First-principles data

GFN1-xTB (tight binding) gives CoNi4Si10 (No. 71) (remark: without LO-TO splitting) a highest zone-center phonon frequency of 343 cm⁻¹.

r²SCAN predicts that spinel Ni3S4 has a volume of 14.8 Å³ per atom. In the lab, it shows a volume of 16.05 Å³/atom (diffraction).

GGA-PBE predicts that ZrNb3Si4 (No. 6) has a density of 6.241 g/cm³, a mean distance to the nearest neighbour of 2.537 Å, a lattice constant a of 5.118 Å, a lattice constant b of 3.765 Å, a lattice constant c of 6.660 Å and a β of the conventional cell of 90.72 °.

GGA-PBE gives H2PbAlO2F3 (No. 2) (under biaxial strain of +1.2% in the (001) plane) a calculated smallest direct gap of 4.718 eV.

GGA-PBEsol gives LaAu2 (No. 191) a lowest optical phonon at the zone centre (negative if imaginary) of 53.93 cm⁻¹.

GGA-PBE gives MgZnSe2 (No. 156) a lattice constant a of 4.147 Å, a lattice constant c of 6.787 Å, a density of 4.069 g/cm³, a mean distance to the nearest neighbour of 2.513 Å, a shortest distance from Zn to its first shell of neighbours of 2.486 Å and a longest distance from Zn to its first shell of neighbours of 2.524 Å.

SevenNet-0 (machine-learned potential) predicts that PdCo3Si2 (No. 164) (external pressure of 3 GPa) has a volume of 11.6 Å³ per atom.

PBE+U predicts that Cs3V3C2O12 (No. 189) has a volume of 14.2 Å³ per atom.